Calculated properties

Task: estimate the HSEsol result for orthorhombic GeS (Pnma).
Answer: electronic permittivity 11.6
Experimentally, it has an electronic permittivity of 14.8 (along c).